Computed values

As measured, SrClF (P4/nmm) has a C11 of 93.8 GPa (ultrasonic and Brillouin scattering) and a C12 of 29.6 GPa (ultrasonic and Brillouin scattering). At the AM05 level, PbFCl-type SrClF shows a G (polycrystalline average) of 24.2 GPa, a polycrystalline elastic modulus E of 62.2 GPa, an effective isotropic Poisson ratio of 0.287, an elastic tensor component C11 of 85.5 GPa, an elastic tensor component C12 of 25.4 GPa and an elastic tensor component C13 of 37.7 GPa.
At the r2SCANh level, filled skutterudite CeFe4P12 shows a magnetization M of 0.00 μ_B/atom.
At the PBE level, CeRu4Sb12 (cerium ruthenium antimonide) (Im-3) shows an atomic volume of 24.2 A^3/atom.
In the lab, TiN (Fm-3m) shows a volume of 9.51 Å³/atom (diffraction). At the PBE0 level, TiN (titanium nitride) shows an atomic volume of 9.3 A^3/atom.